Calculated properties

r2SCAN run on cubic intermetallic Ni2MnAl (space group No. 225), (331)-oriented surface finished: surface energy per unit area = 2.1 J m-2
r2SCAN run on monoclinic Zr4InN (zirconium indium nitride) (space group No. 10) finished: D_calc = 6.98 g/cm^3, energy relative to the most stable decomposition products = 89 meV atom⁻¹, cohesive energy of the solid = 5.79 eV per atom, density of states at the Fermi level = 0.56 per eV per atom
r2SCAN run on orthorhombic AgMg2GaS4 (silver magnesium gallium sulfide) (space group No. 31) finished: formation energy per atom = -1.1 eV per atom
r²SCAN+U run on V3O6(AsO4) (space group P-1) finished: average volume per atom = 14 Å3/atom
r²SCAN+rVV10 run on orthorhombic C2 O1 Th3 (space group No. 71) finished: formation energy per atom = -1.4 eV per atom
HSE06 run on orthorhombic Sr2Ti3O8 (strontium titanium oxide) (space group No. 65) (remark: without LO-TO splitting) finished: maximum zone-center phonon frequency (no LO-TO splitting) = 779 cm⁻¹
phonons alone in r²SCAN, at 300 K run on Ti3Si2 (space group P4/mbm) finished: electron mean free path λ at 300 K (r2SCAN) = 4.5 nm
r2SCAN run on orthorhombic Y2ZnS4 (yttrium zinc sulfide) (space group No. 62) finished: average volume per atom = 24 Å3/atom
r²SCANh run on orthorhombic strontium tellurate (SrTeO4) (space group No. 60) finished: formation energy per atom = -2.0 eV per atom
HSE06 run on InGaN2 (space group I-42d) finished: density of states effective mass of holes calculated with the HSE06 hybrid functional = 1.46 m_0, HSE06 hole complexity factor = 1.9, smallest principal hole effective mass (HSE06) = 0.84 m_0, HSE06 hole effective mass along the heaviest direction = 1.01 m_0, smallest HSE06 direct gap between the top two valence bands near the band edge = 0.01 eV, assured hole Fermi surface complexity factor (HSE06) = 1.9
MPB, on r²SCAN with the gap of HSE06 run on orthorhombic Cu2MgIn2S5 (copper magnesium indium sulfide) (space group No. 20) finished: minimum waveguide pitch (two guides, λ = 1310 nm) = 1313 nm
r2SCAN run on ZrNi4P2 (space group P42/mnm) finished: ρ(300 K) for 8 nm × 8 nm wire (r2SCAN, SOC-corrected where applicable) = 48.8 μΩ cm, Drude momentum relaxation time of electrons at 300 K in r2SCAN, with any spin-orbit coupling correction included = 10.1 fs, ρph(77 K) from Ziman's formula (r2SCAN, with any SOC correction) = 5.14 μΩ cm, plasma frequency (r2SCAN, with any SOC correction) = 3.35 eV, (1/ρ)(dρ/dT) of the phonon-limited resistivity at 300 K in r2SCAN with any SOC correction = 0.384 % per K, maximum-to-minimum directional resistivity ratio from r2SCAN with any spin-orbit coupling correction = 1.27
r²SCAN, for the best-conducting or the mean polarisation run on tetragonal Pr4SnTe3 (praseodymium tin telluride) (space group No. 139) (remark: above a zero of ε1 at 1.24 eV that is too damped to count) finished: lowest plasmon energy (best-conducting or mean polarization) = 14.02 eV
r²SCAN+rVV10 run on rhombohedral CsLaTe2 (cesium lanthanum telluride) (space group No. 166) finished: average volume per atom = 43 Å3/atom
r2SCAN run on YAlC (space group Cmcm) finished: total magnetic moment per atom = 0.0 μ_B/atom
HSE06 run on monoclinic Ba1 Ge7 N10 (space group No. 7) finished: average volume per atom = 14 Å3/atom
r2SCAN run on tetragonal CsLiZnSe2 (cesium lithium zinc selenide) (space group No. 119) finished: total magnetic moment per atom = 0.0 μ_B/atom
r2SCAN run on monoclinic ScMo2O6 (scandium molybdenum oxide) (space group No. 14), (10-1)-oriented surface finished: surface energy per unit area = 1.0 J m-2
r2SCAN run on monoclinic Fe8Al2Si (iron aluminum silicide) (space group No. 12), (31-1)-oriented surface finished: surface energy per unit area = 2.2 J m-2
r²SCAN+rVV10 run on rhombohedral ScIn2Se4 (scandium indium selenide) (space group No. 166), (0001)-oriented surface finished: work function Φ = 4.0 eV
r2SCAN run on orthorhombic Ti3PbN (titanium lead nitride) (space group No. 63), (130)-oriented surface finished: surface energy per unit area = 1.4 J m-2
r²SCAN+U run on monoclinic CaMn2SnO6 (calcium manganese tin oxide) (space group No. 4) finished: formation energy per atom = -2.2 eV per atom
r2SCAN run on monoclinic Ni2GaS3 (nickel gallium sulfide) (space group No. 9), (33-1)-oriented surface finished: surface energy per unit area = 0.6 J m-2
r2SCAN run on Cu2AlSi2 (space group P4/nmm), (210) surface finished: work function Φ = 4.6 eV
r²SCAN, from the optical spectrum run on tetragonal Zr5VSb2 (zirconium vanadium antimonide) (space group No. 140) finished: Drude plasma frequency = 2.78 eV
Boltzmann equation in r²SCAN run on rhombohedral MgGa10O16 (magnesium gallium oxide) (space group No. 160) finished: r2SCAN BTE coherent share of κ_lat at 300 K = 7.68 %, ratio of maximum to minimum directional lattice thermal conductivity at 300 K from the Boltzmann transport equation with the r2SCAN functional = 1.08, lowest directional κL at 300 K (r2SCAN, phonon BTE) = 12.60 W m-1 K-1, mean relative spectral width of the phonon modes at 300 K from Boltzmann transport theory at the r²SCAN level = 1.66 %, mean κ_lat at T = 300 K obtained by solving the phonon Boltzmann equation with r2SCAN force constants = 12.95 W m-1 K-1, mean phonon thermal conductivity κph at 300 K and 20 nm grain size calculated with the r2SCAN functional = 3.32 W m-1 K-1
derived from HSE06, and from the Bethe-Salpeter equation (on r²SCAN's bands, from G0W0's gap), with any spin-orbit correction run on monoclinic ZnTiNb2O8 (zinc titanium niobium oxide) (space group No. 15), gap: G0W0 finished: optical gap (first bright exciton, SOC-corrected) = 4.23 eV
r2SCAN run on C15 ScNi2, (100)-oriented surface, spin-restricted finished: surface energy per unit area = 2.0 J m-2
r²SCAN+rVV10 run on triclinic Ga2 Ge1 O5 (space group No. 2) finished: pressure coefficient of the mean refractive index = -1.45 10⁻³ per GPa, stress-optical constant C_max = 4.03 per TPa, maximum M2 (longitudinal acoustic mode) = 1.00 10⁻¹⁵ s³/kg, maximum Brillouin figure of merit n⁷p²/(ρv) = 6.5 10⁻⁹ m² s/kg
r²SCAN with independent particles and HSE06's gap, at long wavelengths run on orthorhombic Cu2 Ge1 S2 Te2 Zn1 (space group No. 31) finished: static birefringence Δn (IPA) = 0.094, index of refraction n(λ → ∞) at the independent-particle level = 2.96
r²SCAN+rVV10 run on Ba3Sn2 (space group P4/mbm), (301) surface finished: surface energy per unit area = 0.6 J m-2
r²SCAN+rVV10 run on rhabdophane-type cerium phosphate finished: shear modulus = 49 GPa, elastic modulus = 127 GPa [lab value: CePO4 (P21/c): shear modulus 58 GPa (polycrystal), Young's modulus 150 GPa (polycrystal)]